According to PET-OMat-S (machine-learned potential), TlBiS2 (space group R-3m, rhombohedral) has a volume of 28 Å³ per atom. When it is measured, the volume is 26.59 Å³/atom (295 K, diffraction).
According to DFT (PBEsol), ZrAl (space group Pnma, orthorhombic) has a volume of 19 Å³ per atom.
According to DFT-LDA, Ba3PCl3 (space group Pm-3m, cubic) has a volume of 35 Å³ per atom.
According to MACE-MPA-0 (machine-learned potential), TaVN2 (space group Pmm2) has a volume of 10 Å³ per atom.
According to PET-OMat-S (machine-learned potential), Nb6PtGa (space group Pm-3) has a volume of 18 Å³ per atom.
According to HISS, Y3Fe2Zn (space group P4/mmm, tetragonal) (remark: doubtful) has a volume of 23 Å³ per atom.
At the DFT-LDA level, BaRhAu2 (space group R-3m, rhombohedral) shows a volume of 24 Å³ per atom.
At the HSEsol+SOC level, Cr2MoVN4 (space group P3m1, trigonal) (+0.8% (0001) biaxial strain) shows a volume of 8 Å³ per atom.
At the mBEEF level, Ta3Sn (space group Pm-3n, cubic) shows a volume of 18 Å³ per atom. Measurements on it find a volume of 18.36 Å³/atom (diffraction).
At the MACE-MPA-0 (machine-learned potential) level, Mg2SeTe (space group P4/mmm) shows a volume of 24 Å³ per atom.
At the PET-OMat-S (machine-learned potential) level, Mn3Ga2Al (space group Cmmm, orthorhombic) shows a volume of 13 Å³ per atom.
At the DFT (PBEsol) level, Ga2AlAsSb2 (space group Imm2, orthorhombic) shows a volume of 27 Å³ per atom.
At the r2SCAN meta-GGA level, ScCu2GaO4 (space group P-3m1, trigonal) (+1.5% (0001) biaxial strain) shows a volume of 12 Å³ per atom.
According to DFT (PBEsol), KNa2POS3 (space group Cm, monoclinic) has a volume of 22 Å³ per atom.
According to r2SCAN meta-GGA, InGa3AlP5 (space group R3m) has a volume of 21 Å³ per atom.
At the PET-MAD-S 1.6 (machine-learned potential) level, YAgAuIn (space group I-4m2, tetragonal) shows a volume of 21 Å³ per atom.